First-principles data

## tetragonal Mg2 Se5 Zn3 [No. 119], (100) slab, t_film = 4.1 Å
HISS results
theoretical Eg (direct): 3.971 eV

## LiAgC2 [P-6m2], (11-20) surface, 3.8 Å film
optB88-vdW results
ionization energy: 6.60 eV

## Ni3In [Pm-3m]
optB86b-vdW results
remark: doubtful: the average over energy may be far from the value at the Fermi level itself, and can even change the other way
degree of spin polarisation around EF: -26.99 %

## monoclinic Cd1 Pb5 Se6 [No. 12], (010) slab, t_film = 19.1 Å
GGA-PBEsol results
surface formation energy: 0.43 J m-2

## monoclinic Pt2 S3 Se1 [No. 10], sheet, 2-layer-thick film
rVV10 results
electron affinity: 5.01 eV

## monoclinic H1 K1 O1 [No. 14]
MACE-MPA-0+D3(BJ) (machine-learned potential) results
V/N: 13.7 Å3/atom
expt.: volume = 14.04 Å³/atom (diffraction)

## monoclinic La1 Mo1 O4 [No. 15], (010) slab, t_film = 5.7 Å
GGA-PBEsol results
electron affinity: 3.29 eV

## monoclinic Al1 Nb2 O8 Sc1 [No. 8]
HSE results
theoretical largest spacing between adjacent energy levels near the Fermi level: 4.956 eV
theoretical energy separation between the highest filled and lowest empty states: 4.956 eV

## trigonal Al2 C2 Mo3 Nb1 [No. 156], neutral Al_Mo (site 3 of 3), supercell of 32 atoms
r²SCAN results
DOS within ~0.4 eV of EF: 0.496 states/eV per atom

## trigonal Bi1 O6 Pt1 Ra1 [No. 149], neutral O_i, 27-atom host supercell, chemical potentials taken from the elemental phases
HSE results
remark: doubtful: it includes the strain energy of another functional's geometry
energy of formation: 4.33 eV

## tetragonal Al2 Sr1 Te4 [No. 125], Mg_Al (site 2 of 2), site fraction 1/8
WC results
theoretical largest spacing between adjacent energy levels near the Fermi level: 1.638 eV
theoretical energy separation between the highest filled and lowest empty states: 0.000 eV

## FePt2Au [R-3m], (11-20) surface, 8.3 Å film
GGA-PBEsol results
DOS within ~0.2 eV of EF: 0.747 states/eV per atom
degree of spin polarisation around EF: -39.47 %
maximum local spin moment: 3.133 Bohr magnetons

## BaZrO3 [I4/mcm], Mg substituting for Zr, 1 in 8
GGA-PBEsol results
substitutional energy: 7.39 eV

## rhombohedral Ge1 Sb2 Se2 Te2 [No. 166], (10-11) slab, t_film = 10.6 Å
r²SCAN results
surface formation energy: 0.11 J m-2

## L12 TiPt3, Mg_Ti, site fraction 1/8
HSE results
remark: doubtful
DOS within ~0.4 eV of EF: 0.236 states/eV per atom

## orthorhombic Cu1 In1 S2 [No. 62], (100) slab, t_film = 6.4 Å
PBEsol+D3 results
ionization energy: 5.74 eV
expt.: Cu1 In1 S2 (I-42d): ionisation energy = 5.05 eV